Simulation summary

We ran PET-OMAD-S (machine-learned potential) on CuPt-ordered Ga₀.₅Al₀.₅As(112̄0) surface (R3m) (film thickness 8.0 Å) and found that its surface energy is 0.71 J/m².
When ZnGeN₂(112̄0) surface (R3m) (film thickness 8.0 Å) is calculated with PBE+D3, the ionization potential is 5.34 eV.
We ran LDA on ordered Mg₀.₈Zn₀.₂O(0 1 0) surface (Immm) (film thickness 8.4 Å) (remark: doubtful: it includes the strain energy of another functional's geometry) and found that its surface energy is 1.20 J/m².
We ran PBEsol on a neutral vacancy on the germanium sublattice (VGe) (next to 2 Ge, 1 Si and 1 Sn) in ordered Sn₀.₃Ge₀.₄Si₀.₃ (P1) (30 atoms per supercell, pure elements as reference) (remark: doubtful: a label or description may not fit the structure that was computed) and found that its formation energy is 1.62 eV.
When intermetallic RhCo(112̄0) surface (P6̄m2) (film thickness 9.2 Å) is calculated with PBEsol, the work function is 4.61 eV.
We ran PBE+D3(BJ) on GeCrTe₃ (R3̄) and found that its lattice constant a is 6.819 Å, its lattice constant c is 19.74 Å, its density is 6.359 g/cm³, its mean distance to the nearest neighbour is 2.590 Å and its mean spacing of the layers is 6.580 Å. Experiment gives it a = 6.83, c = 20.569 Å (trigonal) and a density of 6.091 g/cm³ (trigonal, 293 K, calculated from X-ray cell).
When a 2D sheet of Sn₃S₂Se₄ (Cm) (1L nanosheet) is calculated with LDA, the formation energy is -0.32 eV per atom.
We ran HSE06@PBE on SnGe₂O₆ (C2) and found that its theoretical band gap is 4.46 eV.
We ran LDA on Na₆MnCl₈ (sodium manganese chloride) (Fm3̄m) and found that its largest spin moment on one atom is 4.308 μB.
We ran MACE-MPA-0+D3(BJ) (machine-learned potential) on a neutral vacancy on the cadmium sublattice (VCd) (site 5 of 5) in ZnCd₅SSe₅ (Pm) (24 atoms per supercell, pure elements as reference) and found that its formation energy is 2.34 eV.
When anti-CdI2-type Ta₂C(101̄0) surface (film thickness 5.4 Å) is calculated with PBE, the mean distance to the nearest neighbour is 2.126 Å, the distance between the film's outermost nuclei is 4.000 Å and the shortest distance between two atoms is 2.096 Å.
When a (11-20) film of KBiS2 (about 10 Å thick, with Ag for the outermost K) is calculated with HSE06@PBE, the electron affinity is 4.33 eV.
When Nb substituting for Hf in HfTiO4 (I-4m2) (1 in 5) is calculated with PBE (remark: doubtful), the net spin moment of the cell is 0.001 μB and the largest spin moment on one atom is 0.000 μB.
We ran PBE+U on CoZnCa₂Si₄O₁₂ (C2) and found that its largest spin moment on one atom is 2.704 μB.
We ran PBEsol on ordered Zn₀.₅Cd₀.₅O(1 1 0) surface (P4/mmm) (film thickness 9.0 Å) and found that its density of states within about 0.2 eV of the Fermi level is 0.074 states/eV per atom.
When the (10-10) surface of delafossite CuInO2 (R-3m) (5.7 Å film) is calculated with PBEsol, the surface energy is 1.35 J/m².
We ran LDA on a 2D sheet of MoWS₂Se₂ (Cm) (thickness of 3 layers) and found that its cleavage energy is 0.32 J/m².
We ran r2SCAN on face-centered cubic La(0 0 1) surface (film thickness 10.3 Å) and found that its mean distance to the nearest neighbour is 3.635 Å, its distance between the film's outermost nuclei is 7.582 Å and its shortest distance between two atoms is 3.635 Å.
When hexagonal MnSrO₃ (P6₃/mmc) is calculated with PBE (remark: not the ground state), the volume is 12.1 Å³ per atom. In the lab, it shows a volume of 11.64 Å³/atom (diffraction).
When a 2D sheet of 1T-TiSe₂ (thickness of 2 layers) is calculated with LDA, the work function is 5.51 eV.
When a (0 0 1) slab of TiO₂ (titanium oxide) (Pnma) (film thickness 18.1 Å) is calculated with Buckingham (force field), the surface energy is 0.74 J/m². As measured, TiO2 (rutile, P42/mnm) has a mean surface energy of 2.2 J/m² (calorimetry).
When a lithium dopant on a zinc site (LiZn) in Zn₂Na₂AsSb (P4mm) (doped with 25% lithium) is calculated with MS2, the density of states within about 0.4 eV of the Fermi level is 0.143 states/eV per atom.
We ran r2SCAN on alpha-InCuSe₂(1 1 0) surface (film thickness 6.1 Å) and found that its theoretical smallest direct gap is 1.249 eV. In the lab, InCuSe2 (chalcopyrite, I-42d) shows a band gap of 1.05 eV (p-type).
When a 2D sheet of BiInPBr (in-plane strain ε_xx = ε_yy = +2%) is calculated with PBE (remark: doubtful), the ionization potential is 5.04 eV.